First-principles data

According to PBE0, Zn4HgS2Te3 [R3m] (+1% biaxial strain parallel to (0001)) has a calculated min. direct gap of 0.983 eV.

At the SevenNet-l3i5 (machine-learned potential) level, Fe2PdCo5 [R3m] shows a wavenumber of the lowest-lying optical phonon at the Brillouin zone centre (negative if imaginary) of 38.08 cm⁻¹.

At the PET-OMat-S (machine-learned potential) level, Al4PtIr3 [R-3m] shows an E_f of -0.90 eV per atom.

According to HLE17, Al4CoMgO8 [F-43m] has a calculated band gap of 2.80 eV.

According to r2SCAN+D3(BJ), BiBr3 [R-3] has a bulk elastic modulus of 11 GPa.

According to GLLB-SC, MgBa2Se2F2 [P-4m2] (with the lattice vectors of Ba2CdSe2F2) has a calculated band gap of 5.01 eV.

Measurements on LiH3N3C3O3Cl (R3m) find a volume of 11.57 Å³/atom (298 K, diffraction). At the r²SCAN level, LiH3N3C3O3Cl [R3m] shows a cell volume per atom of 11.5 A^3/atom.

Experiment gives unstrained NbBiO4 (P-1) a volume of 13.55 Å³/atom (diffraction). At the PET-OMat-S (machine-learned potential) level, NbBiO4 [P-1] (-0.5% biaxial strain parallel to (010)) shows a cell volume per atom of 14.1 A^3/atom.

According to EAM (force field), AlAg2 [Cmmm] (-0.5% [010] uniaxial strain) (remark: doubtful: it relaxed to a cell whose proportions differ from the given one's by over 8%) has a strain energy of 0.072 meV atom⁻¹ and a uniaxial tensile stress (negative in compression) of -0.276 GPa.

According to PET-OMat-S (machine-learned potential), Hf2MoTiO8 [C222] has a Voigt–Reuss–Hill shear modulus of 46.08 GPa, a Young's modulus (Voigt–Reuss–Hill average) of 127.2 GPa, a Voigt-Reuss-Hill Poisson ratio ν_VRH of 0.380, a v_L (polycrystal) of 6.050 km/s, an aggregate shear-wave velocity V_S of 2.660 km/s and a Debye temperature (elastic) of 376.8 K.

According to PBEsol, Al5Ga2P7 [R3m] has an E_f of -0.52 eV per atom.

At the PBEsol level, AlCuPt2 [Cmmm] (remark: without LO-TO splitting) shows an ω_max(Γ) of 280 cm⁻¹.

At the PBEsol level, InSb3Al4N8 [R3m] shows an electronic DOS in a window of about ±0.4 eV centered on the Fermi energy of 0.252 states/eV per atom.

At the HSE06+D3 level, AlInCl6 [C2] (+1% [100] uniaxial strain) shows a lattice constant a of 6.288 Å, a lattice parameter b of 10.73 Å, a c lattice constant of 6.397 Å, a mass density of 2.885 g/cm^3, a mean NN distance of 2.354 Å and a shortest Al–neighbor distance in the first coordination shell of 2.328 Å.

According to BEEF-vdW, HgInLaTe3 [Cmcm] (remark: doubtful: it includes the strain energy of another functional's geometry) has an E_f of -0.73 eV per atom.

At the HSE06 level, Cd2Mn2SeTe3 [P3m1] shows a calculated band gap of 1.45 eV.

At the r2SCAN+D3(BJ) level, C7H9NO2Se [P1] (with the lattice vectors of C7H9NO2S) (remark: doubtful) shows an electron band mass of 2.51 m0.

At the PET-MAD-S 1.6 (machine-learned potential) level, LiHfRh4Zn2 [P4/mmm] shows an E_f of -0.62 eV per atom.

At the rev-vdW-DF2 level, PtSnTiS6 [P3m1] shows an E_f of -0.80 eV per atom.

At the HSE06+D3(BJ) level, C4H10N2O4 [P212121] (pressurized to 4 GPa) shows a wavenumber of the lowest-lying optical phonon at the Brillouin zone centre (negative if imaginary) of 53.33 cm⁻¹.

According to r²SCAN, MgHgZn2TeSe3 [Cc] has an electron band mass of 0.11 m0.

According to r²SCAN, PtUSb [P63/mmc] has a spin polarization near the Fermi level of 26.01 % and a max. atomic spin moment m_s of 2.438 μB.

At the HSE06 level, La4AsPTe2 [Pmm2] (-1% biaxial strain parallel to (001)) shows a cell volume per atom of 30.7 A^3/atom.

At the r²SCAN level, AgIn5 [Cmmm] (-0.8% biaxial strain in the (100) plane) shows an electronic DOS in a window of about ±0.2 eV centered on the Fermi energy of 0.407 states/eV per atom, a strain energy of 0.707 meV atom⁻¹ and an average of the two in-plane principal stresses (tension taken as positive) of -0.464 GPa.

According to EAM (force field), AgNi3 [I4/mmm] has a cell volume per atom of 12.8 A^3/atom.

At the LDA level, GaIr3Mg2 [R-3m] shows an E_f of -0.28 eV per atom.

At the r²SCAN level, GaIn6P7 [R3] shows a calculated min. direct gap of 1.174 eV.

At the MEAM (force field) level, Cu4Pt3 [R3m] (-2% biaxial strain parallel to (0001)) shows a strain energy of 10.91 meV atom⁻¹ and an average of the two in-plane principal stresses (tension taken as positive) of -6.753 GPa.

At the PBEsol level, Mg4SSe2Te [C222] (+1.6% [001] uniaxial strain) shows an electron band mass of 0.20 m0.

At the PBEsol level, IrBa3O6 [C2/m] (+2.4% biaxial strain parallel to (010)) shows an average of the two in-plane principal stresses (tension taken as positive) of 3.176 GPa.

At the optB88-vdW level, Zn2BaO3 [Immm] shows a reciprocal of the direction-averaged inverse hole effective mass of 0.961 m0, a Voigt–Reuss–Hill shear modulus of 52.53 GPa, a Young's modulus (Voigt–Reuss–Hill average) of 137.3 GPa, a Voigt-Reuss-Hill Poisson ratio ν_VRH of 0.307 and a v_L (polycrystal) of 5.412 km/s.

At the PBEsol level, LaAgRb2Cl6 [Fm-3m] (+1.5% biaxial strain parallel to (110)) shows a strain energy of 0.246 meV atom⁻¹ and an average of the two in-plane principal stresses (tension taken as positive) of 0.231 GPa.